* rhombohedral ordered CsBr0.5Cl0.5 (space group R-3m): DFT-r2SCAN mean atomic volume 46 Å³/atom
* CoMnO4 (space group C2/c): r2SCAN+U mean atomic volume 11 Å³/atom
* GdAuZn2 (space group Fm-3m): DFT-r2SCAN mean atomic volume 18 Å³/atom
* Cu2GeSe3 (space group C2): DFT-r2SCAN mean atomic volume 22 Å³/atom; vs experiment: Cu2GeSe3 (Cc): volume = 21.48 Å³/atom (293 K, diffraction)
* monoclinic Rb2Te2 (space group P2/m): r2SCAN+rVV10 mean atomic volume 39 Å³/atom
* monoclinic TiCrCs2Cl6 (space group P2_1/c): r2SCAN+U mean atomic volume 29 Å³/atom
* tetragonal Ga3Mn5Ca2 (space group I4/mmm): DFT-r2SCAN mean atomic volume 19 Å³/atom
* rhombohedral NiMgO2 (space group R-3m): DFT-r2SCAN mean atomic volume 9 Å³/atom
* orthorhombic Al2RaPo4 (space group Cccm): r2SCAN+rVV10 mean atomic volume 39 Å³/atom
* monoclinic Ra2SiS4 (space group C2/m): r2SCANh mean atomic volume 29 Å³/atom
* hexagonal PdHoSb (space group P6_3mc): DFT-PBE mean atomic volume 22 Å³/atom
* monoclinic NbOCl2 (space group C2): DFT-PBE mean atomic volume 24 Å³/atom
* Li2BaCaN2 (space group Pmn21): DFT-r2SCAN mean atomic volume 16 Å³/atom
* tetragonal Al5Zr13Sc2 (space group I4/mmm): DFT-r2SCAN mean atomic volume 21 Å³/atom
* tetragonal HfNF (space group P4/nmm): DFT-PBE mean atomic volume 14 Å³/atom
* Ba2BiInS5 (space group Cmc21): DFT-PBE mean atomic volume 28 Å³/atom; vs experiment: volume = 27.36 Å³/atom (293 K, diffraction)
* rhombohedral TeO3 (space group R-3): r2SCAN+rVV10 mean atomic volume 14 Å³/atom; vs experiment: TeO3 (R-3c): volume = 11.27 Å³/atom (diffraction)
* tetragonal NiCuLi2O4 (space group I-4m2): DFT-r2SCAN mean atomic volume 8 Å³/atom
* orthorhombic NbLi3O4 (space group Pmn2_1): DFT-r2SCAN mean atomic volume 11 Å³/atom; vs experiment: NbLi3O4 (C2/m): volume = 9.39 Å³/atom (20 K, diffraction)
* orthorhombic ZnCoY2 (space group Pmn2_1): DFT-PBE mean atomic volume 22 Å³/atom
* orthorhombic Be4CoC (space group Cmcm): DFT-PBE mean atomic volume 8 Å³/atom
* monoclinic MgZnC2N4 (space group C2/m): DFT-HSE06 mean atomic volume 11 Å³/atom
* monoclinic Pb2BrClF2 (space group P2_1/m): DFT-r2SCAN mean atomic volume 21 Å³/atom
* hexagonal Na3B4N5 (space group P-6): DFT-r2SCAN mean atomic volume 13 Å³/atom
* triclinic MnNaAsPO7 (space group P1): DFT-r2SCAN mean atomic volume 12 Å³/atom
* BaPtC2 (space group P4/mmm): DFT-r2SCAN mean atomic volume 23 Å³/atom
* tetragonal PtFeMn2 (space group P4/mmm): DFT-PBE mean atomic volume 13 Å³/atom
* rhombohedral OsULiO6 (space group R3): r2SCAN+U mean atomic volume 12 Å³/atom
* tetragonal MnNaO4 (space group I4_1/a), without spin polarization: DFT-r2SCAN mean atomic volume 13 Å³/atom
* La2Cu2Sb3As (space group I4mm): r2SCAN+rVV10 mean atomic volume 24 Å³/atom
* orthorhombic YBaAgTe3 (space group Cmcm): r2SCAN+rVV10 mean atomic volume 32 Å³/atom; vs experiment: volume = 31.42 Å³/atom (diffraction)
* CsMgSbF6 (space group F-43m): DFT-HSE06 mean atomic volume 17 Å³/atom